Computed values

[r2SCAN+D4] ordered Ga0.125Al0.875N (Fmm2, #42), neutral aluminum vacancy (VAl) (site 3 of 4), supercell size: 48 atoms (remark: doubtful: the moment doesn't fit the electron count, so bands are partly filled on this k-mesh): calculated widest band gap in the vicinity of the Fermi level = 3.337 eV, calculated energy gap between occupied and unoccupied states = 0.000 eV
[CAM-B3LYP] Sr3MnN3 (strontium manganese nitride) (Cmcm, #63), zinc-on-manganese substitution (ZnMn), 1 in every 4 substituted: calculated widest band gap in the vicinity of the Fermi level = 4.068 eV, calculated energy gap between occupied and unoccupied states = 4.068 eV, total spin magnetic moment of the cell = 3 μB, largest atomic spin magnetic moment = 1.797 μB
[HSE06] cubic SrTiO3 (Pm-3m), Gd substituting for Ti, 12.5% Gd (remark: doubtful): calculated widest band gap in the vicinity of the Fermi level = 2.892 eV; vs observed: undoped SrTiO3 (Pm-3m): band gap 3.2 eV (powder, photoelectrochemical photocurrent spectrum)
[B3LYP] W2Mo2S5Se3 (Cm), V substituting for Mo (next to 3 S and 3 Se), 1 in 4: calculated widest band gap in the vicinity of the Fermi level = 0.614 eV, calculated energy gap between occupied and unoccupied states = 0.000 eV
[HISS+SOC] thorium nitride iodide (ThNI), 2D slab: calculated widest band gap in the vicinity of the Fermi level = 4.207 eV, calculated energy gap between occupied and unoccupied states = 4.207 eV
[BEEF-vdW] AsOF (P21/c, #14), phosphorus-on-oxygen substitution (PO), with 25% phosphorus: calculated widest band gap in the vicinity of the Fermi level = 0.346 eV, calculated energy gap between occupied and unoccupied states = 0.000 eV
[PBEsol] ordered Ba0.25Ca0.75Se (P4/mmm, #123), neutral calcium vacancy (VCa) (site 2 of 2), supercell size: 32 atoms: calculated widest band gap in the vicinity of the Fermi level = 1.865 eV, calculated energy gap between occupied and unoccupied states = 0.000 eV
[RS-DDH] GdO2 (gadolinium oxide) (C2/m, #12), sulfur-on-oxygen substitution (SO) (4-fold site), 1 in every 16 substituted: calculated widest band gap in the vicinity of the Fermi level = 5.167 eV, calculated energy gap between occupied and unoccupied states = 5.167 eV, total spin magnetic moment of the cell = 56 μB, largest atomic spin magnetic moment = 6.848 μB
[OFR2] RbCdCO3F (P-6c2, #188), cesium-on-rubidium substitution (CsRb), 1 in every 6 substituted: calculated widest band gap in the vicinity of the Fermi level = 3.165 eV, calculated energy gap between occupied and unoccupied states = 3.165 eV; vs observed: undoped RbCdCO3F (P-6c2): band gap 5.05 eV (powder, 295 K, UV-vis diffuse reflectance)
[HSE03] PbMn2Br6 (lead manganese bromide), chlorine-on-bromine substitution (ClBr) (next to 3 Mn) in a sheet, 1 in every 18 substituted: calculated widest band gap in the vicinity of the Fermi level = 4.100 eV, calculated energy gap between occupied and unoccupied states = 4.100 eV, total spin magnetic moment of the cell = 30 μB, largest atomic spin magnetic moment = 4.574 μB
[AM05] MoBiF6 (molybdenum bismuth fluoride) (R-3, #148), antimony-on-bismuth substitution (SbBi), 1 in every 4 substituted: calculated widest band gap in the vicinity of the Fermi level = 1.372 eV, calculated energy gap between occupied and unoccupied states = 1.372 eV
[HSE06] Ge8SSe7 (Cm), Sb substituting for Se (site 1 of 5), 1 in 14: calculated widest band gap in the vicinity of the Fermi level = 0.924 eV, calculated energy gap between occupied and unoccupied states = 0.000 eV
[HSE06] KCdN3O6 (R3, #146): calculated widest band gap in the vicinity of the Fermi level = 4.149 eV, calculated energy gap between occupied and unoccupied states = 4.149 eV
[RS-DDH] strontium tungsten oxide (SrWO4) (C2/c, #15), silver-on-tungsten substitution (AgW), 1 in every 4 substituted: calculated widest band gap in the vicinity of the Fermi level = 3.768 eV, calculated energy gap between occupied and unoccupied states = 3.768 eV, total spin magnetic moment of the cell = 3 μB, largest atomic spin magnetic moment = 0.804 μB
[r2SCAN+D4] CdAl2S3Se (P1), neutral Cd vacancy, 35-atom cell: calculated widest band gap in the vicinity of the Fermi level = 1.852 eV, calculated energy gap between occupied and unoccupied states = 1.852 eV
[r2SCAN] Ba5Ta4O15 (P-3m1): calculated widest band gap in the vicinity of the Fermi level = 3.620 eV, calculated energy gap between occupied and unoccupied states = 3.620 eV; vs observed: band gap 3.98 eV (powder, UV-vis diffuse reflectance)
[LDA+U] Ba3SrNb2O9 (P-3m1), Au substituting for Nb, 1 in 4: calculated widest band gap in the vicinity of the Fermi level = 1.931 eV, calculated energy gap between occupied and unoccupied states = 1.931 eV
[HSE06] Mg2Pb5S4Se3 (R3m, #160), neutral selenium self-interstitial (Se_{i}), supercell size: 42 atoms: calculated widest band gap in the vicinity of the Fermi level = 0.877 eV, calculated energy gap between occupied and unoccupied states = 0.877 eV
[HSE06] Ba2AgSbO6 (I4/m, #87), neutral oxygen vacancy (VO) (5-fold site), supercell size: 50 atoms: calculated widest band gap in the vicinity of the Fermi level = 1.228 eV, calculated energy gap between occupied and unoccupied states = 0.443 eV
[TASK] Ba2LaTaO6 (barium lanthanum tantalum oxide) (C2/m, #12): calculated widest band gap in the vicinity of the Fermi level = 4.902 eV, calculated energy gap between occupied and unoccupied states = 4.902 eV
[HSE06] Cd2Hg3Te5 (Cm), neutral Cd vacancy, 30-atom cell: calculated widest band gap in the vicinity of the Fermi level = 0.626 eV, calculated energy gap between occupied and unoccupied states = 0.000 eV
[N12-SX] CaF2 (P-62m), neutral H interstitial, 27-atom cell (remark: doubtful): calculated widest band gap in the vicinity of the Fermi level = 3.503 eV; vs observed: undoped CaF2 (Fm-3m): band gap 11.8 eV (indirect)
[r2SCAN] PbCdSe2 (lead cadmium selenide) (C2/m, #12), aluminum-on-lead substitution (AlPb) (site 1 of 2), 1 in every 12 substituted: calculated widest band gap in the vicinity of the Fermi level = 0.774 eV, calculated energy gap between occupied and unoccupied states = 0.000 eV
[DD-RSH-CAM] In2PbCl2Br2 (P-1, #2): calculated widest band gap in the vicinity of the Fermi level = 3.059 eV, calculated energy gap between occupied and unoccupied states = 3.059 eV